Simulation summary

With r2SCAN, we obtain for orthorhombic Mn₄IrGa [Amm2] a volume per atom of 14 Å³/atom.
With r2SCAN, we obtain for orthorhombic YRhSb [Pnma] a volume per atom of 21 Å³/atom.
With vdW-DF3-opt2, we obtain for AgCuSb2Te2S2 [Pm] a volume per atom of 25 Å³/atom.
With r2SCAN, we obtain for orthorhombic Ba₂SrGe₂ [Pnma] a volume per atom of 34 Å³/atom.
With r2SCAN, we obtain for cubic AlTi₄Mo₁₆S₃₂ [P4̄3m] a volume per atom of 18 Å³/atom.
With r2SCAN+rVV10, we obtain for triclinic Bi₆O₄(SO₄)S₄ [P1̄] (without spin polarization) a volume per atom of 18 Å³/atom.
With r2SCAN+rVV10, we obtain for triclinic Cu₂Sn₂O₅ [P1] a volume per atom of 12 Å³/atom.
Calculations on tetragonal LiBO₂ with r2SCAN yield a volume per atom of 7 Å³/atom. Experiment gives LiBO2 (P21/c) a volume of 9.26 Å³/atom (diffraction).
With r2SCAN, we obtain for monoclinic BaFeTe₃ [P2₁/c] a volume per atom of 33 Å³/atom.
With r2SCAN, we obtain for tetragonal SrTa₃O₄ [P4mm] a volume per atom of 14 Å³/atom.
With r2SCAN+rVV10, we obtain for MoO2(SeO3) [P-1] a volume per atom of 14 Å³/atom.
With r2SCAN, we obtain for cubic Fe₄Rh₃Ir₉ [Pm3̄n] a volume per atom of 14 Å³/atom.
With r2SCAN, we obtain for trigonal Cu₆In [P3m1] a volume per atom of 13 Å³/atom.
Calculations on Li2Pd(OH)6 [P-3] with r2SCAN+rVV10 yield a volume per atom of 7 Å³/atom.
With r2SCAN+rVV10, we obtain for trigonal AgSbTe₂ [P3̄m1] a volume per atom of 30 Å³/atom. Measurements on AgSbTe2 (P4/mmm) find a volume of 27.91 Å³/atom (293 K, diffraction).
Calculations on orthorhombic SrTiNb₂N₅ [Cmcm] with r2SCAN yield a volume per atom of 13 Å³/atom.
With r2SCAN, we obtain for monoclinic La₇B [P2/m] a volume per atom of 34 Å³/atom.
With r2SCAN, we obtain for tetragonal Ca₃Sc [P4/mmm] a volume per atom of 37 Å³/atom.
With r2SCAN+rVV10, we obtain for monoclinic AuSbO [P2₁/m] (without spin polarization) a volume per atom of 18 Å³/atom.
With r2SCAN, we obtain for Fe4Ge3 [P21/m] a volume per atom of 14 Å³/atom.
With r2SCAN+rVV10, we obtain for triclinic Au₃SbSe₄ [P1̄] a volume per atom of 25 Å³/atom.
Calculations on monoclinic Na₃Ni(AsO₄)(CO₃) [P2₁/m] with HSE06 yield a volume per atom of 12 Å³/atom.
Calculations on monoclinic Zn₄PF₅ [P2₁] with r2SCAN+rVV10 yield a volume per atom of 13 Å³/atom.
Calculations on hexagonal Cr₂VTe₃ [P6₃/mcm] with r2SCAN+rVV10 yield a volume per atom of 23 Å³/atom.